Computed values

Crystal; Space group; Case; Theory; Bulk modulus [GPa]; experimental value
C40 tantalum disilicide; P6_222; -; PBEsol; 198; bulk modulus 192.5 GPa (295 K, resonant ultrasound spectroscopy)
hexagonal gallium nitride; -; -; PBEsol; 189; bulk modulus 180 GPa
Cu3Au-type Pt3Sn; -; at 3 GPa; PBEsol; 247; -
Na3OI; Pm-3m; -; MACE-MPA-0 (machine-learned potential); 34; -
GeSiC2; P-4m2; -1% biaxial strain in the (100) plane; PBEsol; 218; -
AuAg2Cd; P-3m1; -; PBEsol; 118; -
NbRuPtTi; P4mm; -; PBEsol; 234; -
ScAlN2; R3m; +0.8% uniaxial strain along [1-100]; PBEsol; 164; -